DFT results

r2SCAN+rVV10 predicts that SrCaRhGa (space group R3m) has a bulk modulus of 32 GPa.
r2SCAN gives Y2AgIn3 (space group Pmm2) a bulk modulus of 69 GPa.
r2SCAN+U predicts that SrCo2(AsO4)2 (space group P-1) has a bulk modulus of 73 GPa.
r2SCAN predicts that sodium lutetium sulfide (space group R-3m) has a bulk modulus of 52 GPa.
r2SCAN predicts that Ti5Ta4W2 (space group P-1) has a bulk modulus of 161 GPa.
r2SCAN+U predicts that NaV2O4 (space group C2/c) has a bulk modulus of 83 GPa.
r2SCAN+rVV10 predicts that Sr6RhIr (space group Amm2) has a bulk modulus of 22 GPa.
r2SCAN+U predicts that LaFeGe2O7 (space group P21/c) has a bulk modulus of 135 GPa.
r2SCAN predicts that silver metasilicate (space group P2_12_12_1) has a bulk modulus of 98 GPa.
r2SCAN+rVV10 gives Cs2BaThS4 (space group P2/m) a bulk modulus of 38 GPa.
r2SCAN predicts that Co3Ir2Pt2 (space group C2/m) has a bulk modulus of 250 GPa.
As measured, LaNi4Al (alloy, P6/mmm) has a bulk modulus of 126.6 GPa (ultrasound). r2SCAN predicts that LaNi4Al (space group Cmmm) has a bulk modulus of 135 GPa.
r2SCAN gives CaLa4Al5 (space group P4/mmm) a bulk modulus of 48 GPa.
r2SCAN predicts that BaGd2PtO5 (space group P4/mbm) has a bulk modulus of 144 GPa.
Experimentally, InN (P63mc) has a bulk modulus of 125 GPa (wurtzite, X-ray diffraction). r2SCAN gives wurtzite indium mononitride (space group P6_3mc) a bulk modulus of 140 GPa.
r2SCAN predicts that Ba3Y2O6 (space group Pbam) has a bulk modulus of 82 GPa.